Within DD-RSH-CAM with spin-orbit coupling, ZnAl2GeN4 in Pmn21 is found to have a computed band gap of 5.12 eV.
β-InSe in P63/mmc was studied in HSE06, where its computed band gap equals 1.11 eV. Experimentally, InSe (P63/mmc) has a band gap of 1.34 eV (as the energy of the lowest free exciton, at 17 K, by optical absorption, on a single crystal).
PbB4O7 in Pmn21, orthorhombic was studied in HSE06, where its computed band gap equals 5.62 eV.
Within r²SCANh, Ba2SrMoO6 in P21/c is found to have a computed band gap of 3.45 eV.
Within B3LYP, KNbO3 in Pm-3m is found to have a computed band gap of 3.17 eV.
ordered Ge0.5Si0.5O2 in I-4, tetragonal was studied in DD-RSH-CAM with spin-orbit coupling, where its computed band gap equals 10.06 eV.
Sr3P14 in P21/c, monoclinic was studied in DD-r²SCANH with spin-orbit coupling, where its computed band gap equals 2.79 eV.
RbZn4P3 in R-3m, rhombohedral was studied in HSE06, where its computed band gap equals 1.14 eV.
Within an optimally tuned hybrid with spin-orbit coupling, La3BiO7 in Cmcm, orthorhombic is found to have a computed band gap of 3.32 eV.
CuZn2AlTe4 in I-42m, tetragonal was studied in HSE06, where its computed band gap equals 2.25 eV.
wurtsalt ZnZrN2 in P3m1, trigonal was studied in DD-RSH-CAM with spin-orbit coupling, where its computed band gap equals 3.38 eV.
Within an optimally tuned hybrid with spin-orbit coupling, OsAsP in P2/m is found to have a computed band gap of 0.95 eV.
MgCdS2 in Pmn21 was studied in r²SCAN+rVV10, where its computed band gap equals 2.46 eV.
TiSn2O6 in P42/mnm, tetragonal was studied in HSE06, where its computed band gap equals 3.54 eV.
Within HSE06, Cu2ZnIn2S5 in Cm is found to have a computed band gap of 1.19 eV.
La2ZnO4 in Cmce, orthorhombic was studied in r²SCANh, where its computed band gap equals 2.91 eV.
Within r²SCAN0, hafnon (HfSiO4) is found to have a computed band gap of 8.48 eV. Experimentally, HfSiO4 (amorphous) has a band gap of 6.0 eV.
Within HSE06, KPd2O3 in R-3m, rhombohedral is found to have a computed band gap of 1.82 eV.
Within DD-RSH-CAM with spin-orbit coupling, YAlCO in R-3m is found to have a computed band gap of 2.91 eV.
Within HSE06, In3VO6 in Ia-3, cubic is found to have a computed band gap of 2.18 eV.
Within r2SCAN, MgZn2-type ScFe2 is found to have a computed band gap of 0.00 eV.
BeGeAs2 in I-42d, tetragonal was studied in DD-RSH-CAM with spin-orbit coupling, where its computed band gap equals 1.19 eV.
PdV2O6 in C2/c, monoclinic was studied in r²SCAN+U, where its computed band gap equals 0.82 eV.
CaGa10O16 in R3m, rhombohedral was studied in r2SCAN, where its computed band gap equals 2.64 eV.